First-principles data

tetragonal TlPb₄LaSe₆ in I4₁/amd, (100) surface plane | r2SCAN+rVV10 | ionization potential (IP) 4.33 eV
triclinic Mg₂AlF₇ in P-1, (01-1) surface plane | r²SCAN | ionization potential (IP) 8.99 eV
monoclinic Zn(C₂H₃O₂)₂·2H₂O in C2/c, (100) surface plane | r2SCAN+rVV10 | ionization potential (IP) 6.62 eV
trigonal InSiSe₃ in P-31m, (0001) surface plane | r2SCAN+rVV10 | ionization potential (IP) 6.16 eV
ramsdellite TiO2 in Pnma, (100) surface | r²SCAN | ionization potential (IP) 7.90 eV [measured: TiO2 (anatase, I41/amd): ionisation energy = 7.3 eV (valence band maximum relative to vacuum)]
orthorhombic HgGa₂SiP₄ in Pmn2₁, (110) surface plane | r²SCAN | ionization potential (IP) 5.45 eV
tetragonal PbSe in I4₁/amd, (001) surface plane | r2SCAN+rVV10 | ionization potential (IP) 4.63 eV
tetragonal RhTiSbO₆ in P4₂nm, (110) surface plane | r²SCAN | ionization potential (IP) 6.44 eV
alpha-GeS, (100) surface plane | r2SCAN+D4 | ionization potential (IP) 4.96 eV [measured: GeS (orthorhombic (GeS-type, Pnma)): ionisation energy = 5.7 eV (photoemission)]
Zn2SiO4 in R-3, (21-31) surface | PBEsol | ionization potential (IP) 6.52 eV
trigonal WSeS in P-3m1, (0001) surface plane | r2SCAN+rVV10 | ionization potential (IP) 5.27 eV
monoclinic Li₃Nd₂(BO₃)₃ in P2₁/c, (100) surface plane | r2SCAN+rVV10 (remark: 4f levels left out) | ionization potential (IP) 5.13 eV
LiBe2BO4 in Pc, (010) surface | r²SCAN | ionization potential (IP) 6.11 eV
rhombohedral Ho₆WN₆F₆ in R-3, (0001) surface plane | r²SCAN (remark: 4f levels left out) | ionization potential (IP) 4.59 eV
orthorhombic BaSrMgP₂ in Cmc2₁, (130) surface plane | r2SCAN+rVV10 | ionization potential (IP) 3.37 eV
orthorhombic LaYSn₂O₇ in Imma, (010) surface plane | r²SCAN | ionization potential (IP) 5.56 eV